DFT results

[hybrid DFT (HSE06)] In2Te (Cmcm): volume = 31 Å³/atom
[DFT (r2SCAN)] Co5 Mn1 Tl6 (Cmmm, #65) (remark: doubtful): volume = 18 Å³/atom
[DFT (PBEsol)] InAl5As4P2 (P3m1), at 6 GPa: volume = 21 Å³/atom
[PBEsol+U+SOC] Li6UO6 (hexalithium uranate) (R-3m, #166), +1% (0001) biaxial strain: volume = 12 Å³/atom; vs measured: unstrained Li6UO6 (R-3m): volume = 11.35 Å³/atom (diffraction)
[PET-MAD-S 1.6+D3(BJ) (machine-learned potential)] Pt2 S3 Se3 Sn1 (P3m1, #156): volume = 21 Å³/atom
[DFT (PBEsol)] Hf2 N1 O1 Zr6 (P4/mmm, #123), ordering with P4/mmm symmetry, 33% of pairs unlike: volume = 18 Å³/atom
[DFT (r2SCAN)] AgSb2PSe2 (I-4m2): volume = 27 Å³/atom
[MACE-MPA-0 (machine-learned potential)] IrAlO4 (Pmmm), Pmmm order with 50% unlike pairs: volume = 10 Å³/atom